Simulation summary

[v2-sregTM] titanium tritelluride (P21/m), -1.5% [100] uniaxial strain: N(E) within ~0.2 eV of EF = 0.334 states/eV per atom
[r²SCAN] NiV2Si2 (P4/mbm): N(E) within ~0.2 eV of EF = 0.850 states/eV per atom
[GGA-PBEsol] Pt2Li7 (P-31m): N(E) within ~0.2 eV of EF = 0.487 states/eV per atom, Voigt–Reuss–Hill shear modulus = 7.65 GPa, polycrystalline Young's modulus (Hill) = 21.53 GPa, C11 = 61.60 GPa, C12 = 44.96 GPa, C13 = 15.05 GPa
[r²SCAN] Cu7Nb (Fm-3m), biaxially strained by -1.6% in the (001) plane (remark: doubtful): N(E) within ~0.2 eV of EF = 0.447 states/eV per atom, maximum site-projected spin moment = 1.036 μ_B
[GGA-PBEsol] Pt2AuSn4 (R-3m): N(E) within ~0.2 eV of EF = 0.320 states/eV per atom
[GGA-PBEsol] SnFe5 (P-3m1): N(E) within ~0.2 eV of EF = 0.797 states/eV per atom, degree of spin polarisation around EF = -24.13 %, maximum site-projected spin moment = 2.429 μ_B, magnetocrystalline anisotropy energy (MAE, easy axis positive) = 0.097 meV/atom, MCA energy density (+ easy axis, − easy plane) = 1.253 MJ/m³, local orbital moment on the most magnetic species = 0.056 μ_B
[OFR2] HfV2In (P4/mmm), on the lattice of HfZr2In: N(E) within ~0.2 eV of EF = 1.078 states/eV per atom, degree of spin polarisation around EF = -38.40 %, maximum site-projected spin moment = 1.900 μ_B
[r²SCAN] InZnEu (Imm2): N(E) within ~0.2 eV of EF = 1.027 states/eV per atom, degree of spin polarisation around EF = 71.71 %, maximum site-projected spin moment = 6.953 μ_B
[r²SCAN] AuGeSb (F-43m), +3% [110] uniaxial strain: N(E) within ~0.2 eV of EF = 0.261 states/eV per atom, mean magnitude of the group velocity on the Fermi surface = 7.557 10⁵ m/s, total energy per atom referenced to zero strain = 2.278 meV/atom, uniaxial tensile stress (negative in compression) = 1.080 GPa
[HSE06] Al3Au5 (Cmmm): N(E) within ~0.2 eV of EF = 0.180 states/eV per atom
[MS-PBEl] MnCu2TeO6 (R3), +1.5% biaxial strain in the (0001) plane, other dimensions held: N(E) within ~0.2 eV of EF = 0.619 states/eV per atom, degree of spin polarisation around EF = -27.45 %, maximum site-projected spin moment = 2.737 μ_B
[revTPSS] TlCoRhTi (I-4m2), lattice fixed to that of TiRhCoCd: N(E) within ~0.2 eV of EF = 0.414 states/eV per atom, mean magnitude of the group velocity on the Fermi surface = 3.635 10⁵ m/s, degree of spin polarisation around EF = 78.67 %, maximum site-projected spin moment = 1.012 μ_B
[GGA-PBEsol] MoNb (Pm-3m): N(E) within ~0.2 eV of EF = 0.565 states/eV per atom, mean magnitude of the group velocity on the Fermi surface = 8.646 10⁵ m/s
[r2SCAN+D3(BJ)] SbGaSe2Te (R3m), under 8 GPa pressure (remark: doubtful: the average over energy may be far from the value at the Fermi level itself, and can even change the other way): N(E) within ~0.2 eV of EF = 0.238 states/eV per atom
[GGA-PBEsol] Ge3Sn4C3 (R3m): N(E) within ~0.2 eV of EF = 0.315 states/eV per atom
[HISS+SOC] W3CrC2N2 (P3m1): N(E) within ~0.2 eV of EF = 0.266 states/eV per atom
[r²SCAN] FeAl (Pm-3m): N(E) within ~0.2 eV of EF = 1.056 states/eV per atom, mean magnitude of the group velocity on the Fermi surface = 3.174 10⁵ m/s, degree of spin polarisation around EF = -81.93 %, maximum site-projected spin moment = 0.826 μ_B, energy difference ΔE with respect to the Pnma phase = 77.86 meV/atom; vs measured: ordered moment 0 μB (for Fe)
[HSE06] Au2MgCa2 (Immm): N(E) within ~0.2 eV of EF = 0.413 states/eV per atom, Voigt–Reuss–Hill shear modulus = 15.47 GPa, polycrystalline Young's modulus (Hill) = 41.99 GPa, VRH Poisson's ratio = 0.357, isotropic aggregate VP = 3.239 km s⁻¹, shear sound speed (polycrystalline) = 1.528 km s⁻¹
[r²SCAN] full-Heusler SnPd2Mn: N(E) within ~0.2 eV of EF = 0.379 states/eV per atom, mean magnitude of the group velocity on the Fermi surface = 8.361 10⁵ m/s, degree of spin polarisation around EF = -9.26 %, maximum site-projected spin moment = 4.081 μ_B; vs measured: ordered moment 4.23 μB (for Mn, magnetic and neutron diffraction study)
[r2SCAN+rVV10] Ni2Mo5 (C2/m): N(E) within ~0.2 eV of EF = 0.781 states/eV per atom
[r²SCAN] InRhCe (P-62m), biaxially strained by +0.75% in the (0001) plane: N(E) within ~0.2 eV of EF = 1.295 states/eV per atom, total energy per atom referenced to zero strain = 0.594 meV/atom, average in-plane stress (tensile positive) = 0.835 GPa
[r2SCAN+SOC] MoHfSnS6 (P3m1), under 4 GPa pressure: N(E) within ~0.2 eV of EF = 0.181 states/eV per atom
[GGA-PBEsol] GaPtLaN (P4/nmm), -1.2% [100] uniaxial strain: N(E) within ~0.2 eV of EF = 0.322 states/eV per atom, total energy per atom referenced to zero strain = 0.704 meV/atom, uniaxial tensile stress (negative in compression) = -1.003 GPa
[GGA-PBEsol] GaNiW (Cmmm) (remark: doubtful: the average over energy may be far from the value at the Fermi level itself, and can even change the other way): N(E) within ~0.2 eV of EF = 0.612 states/eV per atom